Simulation summary

TaTiGe<sub>2</sub> in P4/mmm by MACE-MPA-0 (machine-learned potential) -> bulk elastic modulus 152 GPa
PbY<sub>3</sub>C in Pm-3m by DFT (PBEsol) -> bulk elastic modulus 85 GPa
In<sub>2</sub>IrLi in Fm-3m by DFT (PBEsol) -> bulk elastic modulus 119 GPa
α-germanium(II) telluride, -1% biaxial strain in the (0001) plane by DFT (PBEsol) -> bulk elastic modulus 46 GPa; vs experiment: unstrained GeTe (R3m): bulk modulus 49.9 GPa
Ag in Fm-3m by DFT (PBEsol) -> bulk elastic modulus 120 GPa; vs experiment: bulk modulus 104 GPa (fcc, 293 K, adiabatic)
InAlPAs in P3m1, +0.75% biaxial strain in the (0001) plane by DFT (PBEsol) -> bulk elastic modulus 66 GPa
CaCu2Si2 in I4/mmm by DFT (PBEsol) -> bulk elastic modulus 102 GPa; vs experiment: bulk modulus 93 GPa
MoRuNiAl in P4mm by MACE-MPA-0 (machine-learned potential) -> bulk elastic modulus 194 GPa
ordered GaP<sub>0.5</sub>Sb<sub>0.5</sub> in I-42d by DFT (PBEsol) -> bulk elastic modulus 66 GPa
TiTaRuAl in P4mm by DFT (r2SCAN) -> bulk elastic modulus 159 GPa
Ta<sub>2</sub>HfC<sub>3</sub> in I4/mmm by DFT (PBEsol) -> bulk elastic modulus 315 GPa
aluminium nitride (AlN), at 4.5 GPa by DFT (PBEsol) -> bulk elastic modulus 219 GPa; vs experiment: AlN (wurtzite, P63mc): bulk modulus 208 GPa (powder, high-pressure XRD)
B2 caesium bromide, at 2 GPa by PET-OMAD-S (machine-learned potential) -> bulk elastic modulus 25 GPa; vs experiment: CsBr (Pm-3m) at ambient pressure: bulk modulus 15.6 GPa (adiabatic)
elemental rhodium (Rh) by DFT (PBE) -> bulk elastic modulus 258 GPa; vs experiment: bulk modulus 270.4 GPa (measurement temperature between 1 and 300 K)
Zn<sub>5</sub>Y in P6/mmm by PET-OMAD-S (machine-learned potential) -> bulk elastic modulus 88 GPa
rock-salt yttrium monosulphide by PET-OMAD-S (machine-learned potential) -> bulk elastic modulus 96 GPa; vs experiment: bulk modulus 96.95 GPa (single crystal, from ultrasonic single-crystal elastic constants)